Computed values

Formula & Space group & Case & Theory & Result & observed \\
\hline
ordered NaCl$_{0.8}$Br$_{0.2}$ & C2/m & - & r2SCAN meta-GGA & cell length a 6.934 Å; cell parameter along the b axis 4.003 Å; c-axis length 16.50 Å & - \\
SnSi$_2$N$_4$ & P2$_1$/m & - & r2SCAN meta-GGA & cell length a 7.962 Å; cell parameter along the b axis 3.054 Å; c-axis length 8.095 Å & - \\
W$_2$CSi & P-6m2 & - & DFT (PBEsol) & cell length a 2.970 Å; c-axis length 6.500 Å; density 13.64 g/cc; mean NN distance 2.288 Å; minimum nearest-neighbour distance 2.209 Å & - \\
B2 RuAl & Pm-3m & - & DFT (PBEsol) & cell length a 2.976 Å; density 8.066 g/cc; mean NN distance 2.577 Å; minimum nearest-neighbour distance 2.577 Å & a = 2.992 Å (diffraction), density 7.87 g/cm³ (CsCl type (B2), theoretical density) \\
Cu2O & Pn-3m & F substituting for O, 1 in 8 & DFT-LDA & cell length a 4.219 Å; doped-site bond distance d$_{avg}$, averaged over the 4 nearest neighbours 1.961 Å; change in average atomic volume 2.730 % & - \\
InGaO$_3$ & R3c & lead-on-indium substitution (PbIn), 12.5% Pb-doped & DFT (PBE) & cell length a 5.353 Å; c-axis length 14.03 Å; doped-site bond distance d$_{avg}$, averaged over the 6 nearest neighbours 2.333 Å; change in average atomic volume 1.175 % & - \\
TiHfGe$_2$Si$_2$ & F222 & - & DFT (PBEsol) & cell length a 4.989 Å; cell parameter along the b axis 8.522 Å; c-axis length 8.847 Å; density 7.555 g/cc; mean NN distance 2.627 Å; minimum nearest-neighbour distance 2.617 Å & - \\
HfSSe & Cm & - & r²SCAN+D3(BJ) & cell length a 13.73 Å; cell parameter along the b axis 3.684 Å; c-axis length 8.811 Å; density 6.735 g/cc; mean NN distance 2.571 Å; cell angle beta (conventional cell) 106.0 degrees & - \\
SnGeSiN$_4$ & Pm & - & DFT (PBEsol) & cell length a 7.947 Å; cell parameter along the b axis 3.124 Å; c-axis length 8.101 Å & - \\
Rh$_3$MoZr$_2$ & R-3m & tantalum-on-zirconium substitution (TaZr), -1.5% biaxial strain in the (0001) plane (cubic {111}), 1 in 8 substituted & DFT (PBE) & cell length a 5.265 Å; c-axis length 12.51 Å; doped-site bond distance d$_{avg}$, averaged over the 16 nearest neighbours 3.071 Å; change in average atomic volume -0.360 % & - \\
Hf2Nb4C5 & C2 & - & DFT (PBE) & cell length a 5.578 Å; cell parameter along the b axis 9.564 Å; c-axis length 5.569 Å & - \\
rhombohedral Sb$_2$Se$_3$ & R-3m & - & PBE+D3(BJ) & cell length a 4.025 Å; c-axis length 28.01 Å & Sb2Se3 (R-3m): a = 4.02 Å (film, 15 nm, RHEED) \\
TaWS2Se2 & P3m1 & P substituting for S (next to 3 W), 1 in 8 & r²SCAN+D3(BJ) & cell length a 3.327 Å; c-axis length 12.53 Å; doped-site bond distance d$_{avg}$, averaged over the 3 nearest neighbours 2.409 Å; change in average atomic volume 0.173 % & - \\
SiGe7 & Amm2 & Ga substituting for Ge (site 4 of 5), 1 in 28 & r2SCAN meta-GGA & cell length a 4.002 Å; cell parameter along the b axis 9.760 Å; c-axis length 9.718 Å; doped-site bond distance d$_{avg}$, averaged over the 4 nearest neighbours 2.446 Å; change in average atomic volume -0.060 % & - \\
Si$_6$CGe$_5$ & Pmm2 & - & DFT (PBE) & cell length a 3.820 Å; cell parameter along the b axis 11.54 Å; c-axis length 5.374 Å & - \\
Al$_2$InScN$_4$ & I-4 & -1% biaxial strain in the (001) plane & DFT (PBEsol) & cell length a 4.640 Å; c-axis length 9.198 Å & - \\
TiLi$_4$O$_4$ & Cmcm & vanadium-on-titanium substitution, on 1 of 4 sublattice sites & DFT (PBE) & cell length a 7.977 Å; cell parameter along the b axis 7.395 Å; c-axis length 6.177 Å; doped-site bond distance d$_{avg}$, averaged over the 4 nearest neighbours 1.815 Å; change in average atomic volume -0.481 % & - \\
HfNbCN & R3m & under +1.5% of biaxial strain in the (0001) plane & DFT (PBEsol) & cell length a 3.211 Å; c-axis length 15.41 Å & - \\
wolframite-type TaScO$_4$ & - & - & DFT (PBEsol) & cell length a 4.804 Å; cell parameter along the b axis 5.679 Å; c-axis length 5.104 Å; density 6.917 g/cc; mean NN distance 1.955 Å; cell angle beta (conventional cell) 91.44 degrees & - \\
AlIr & P3m1 & -3% biaxial strain in the (0001) plane & DFT (PBE) & cell length a 2.777 Å; c-axis length 16.81 Å & - \\
Sn$_2$Au$_7$Rb$_4$ & R-3m & cesium-on-rubidium substitution (CsRb) (17-fold site), on 1 of 8 sublattice sites & DFT (PBE) & cell length a 6.972 Å; c-axis length 29.55 Å; doped-site bond distance d$_{avg}$, averaged over the 17 nearest neighbours 3.955 Å; change in average atomic volume 0.480 % & - \\
GeBiSbTe4 & R3m & - & rev-vdW-DF2 & cell length a 4.315 Å; c-axis length 41.53 Å & - \\
LuLaO$_3$ & P3m1 & - & DFT (PBE) & cell length a 3.764 Å; c-axis length 5.996 Å; density 8.168 g/cc; mean NN distance 2.279 Å; minimum nearest-neighbour distance 2.143 Å & - \\
Nb$_2$LiNaO$_6$ & R3 & - & DFT (PBE) & cell length a 5.323 Å; c-axis length 15.10 Å & - \\
InCuSSe & R3m & - & DFT (PBE) & cell length a 4.023 Å; c-axis length 20.12 Å; density 5.112 g/cc; mean NN distance 2.445 Å; minimum nearest-neighbour distance 2.341 Å & - \\
YTaO4 & C2/m & - & DFT (PBE) & cell length a 13.58 Å; cell parameter along the b axis 3.995 Å; c-axis length 7.171 Å; cell angle beta (conventional cell) 106.6 degrees & - \\
FeSi-type BeAu & - & - & DFT (PBEsol) & cell length a 4.660 Å & a = 4.67 Å (β, FeSi type (B20)) \\
Ta5NbC6 & Pmmm & - & DFT (PBE) & cell length a 3.162 Å; cell parameter along the b axis 4.483 Å; c-axis length 9.509 Å & - \\
rocksalt InN & Fm-3m & - & DFT (PBEsol) & cell length a 4.648 Å; density 8.523 g/cc; mean NN distance 2.324 Å; minimum nearest-neighbour distance 2.324 Å & InN (P63mc): density 6.88 g/cm³ \\
CoNi3Si8 & Pm-3m & Mn substituting for Ni, 1 in 6 & DFT (PBE) & cell length a 5.403 Å; doped-site bond distance d$_{avg}$, averaged over the 8 nearest neighbours 2.317 Å; change in average atomic volume -0.184 % & - \\
thortveitite (Sc2Si2O7) & C2/m & - & DFT (PBEsol) & cell length a 6.479 Å; cell parameter along the b axis 8.488 Å; c-axis length 4.695 Å; density 3.402 g/cc; mean NN distance 1.713 Å; cell angle beta (conventional cell) 102.7 degrees & a = 6.503, b = 8.498, c = 4.682 Å (structure refinement, on the paper's own axes), density 3.39 g/cm³ \\
MgAlB4 & Immm & - & r2SCAN meta-GGA & cell length a 3.039 Å; cell parameter along the b axis 5.248 Å; c-axis length 6.660 Å; density 2.955 g/cc; mean NN distance 1.970 Å; minimum nearest-neighbour distance 1.748 Å & - \\